compound & symmetry & system & theory & theoretical band gap [eV] & experiment \\
\hline
tetragonal Al4 Co1 Pt2 Ta1 & P4/mmm & at the lattice parameters of TaCoNi$_{2}$Al$_{4}$ & DFT (r2SCAN) & 0.0 & - \\
tetragonal Co1 Fe4 Ni15 & P4/mmm & pressurized to 6 GPa & hybrid DFT (HSE06) & 0.0 & - \\
tetragonal antimony (Sb) & P4/mmm & - & hybrid DFT (HSE06) & 0.0 & Sb (amorphous): band gap = 0.1 eV \\
orthorhombic Co1 Fe3 N4 & Amm2 & - & DFT (PBEsol) & 0.0 & - \\
tetra-auricupride (AuCu) & - & biaxially strained by -4.5% in the (100) plane & optB88-vdW & 0.0 & - \\
rhombohedral Cr5 Fe3 Mn3 Si5 & R3m & biaxially strained by -3% in the (0001) plane & PBEsol+DMFT & 0.0 & - \\
rhombohedral Ag2 I6 Te1 & R$\bar{3}$ & - & r2SCAN+D3(BJ) & 1.6 & - \\
WInOBr4 & C2/m & -4.5% biaxial strain in the (100) plane & r2SCAN+rVV10 & 0.0 & - \\
tetragonal In1 Ni3 & I4/mmm & - & hybrid DFT (HSE06) & 0.0 & In1 Ni3 (P63/mmc): band gap = 0 eV (a metal, no gap) \\
monoclinic Co1 Ga8 Ni3 Sr4 & Cm & - & HSEsol & 0.0 & - \\
trigonal N3 Nb1 Ta1 Ti1 & P3m1 & pressurized to 9 GPa & DFT (LDA) & 0.0 & - \\
triclinic C$_{4}$H$_{4}$TlI$_{3}$N$_{2}$ & P$\bar{1}$ & pressurized to 4 GPa & HSE06+D3(BJ) & 2.3 & - \\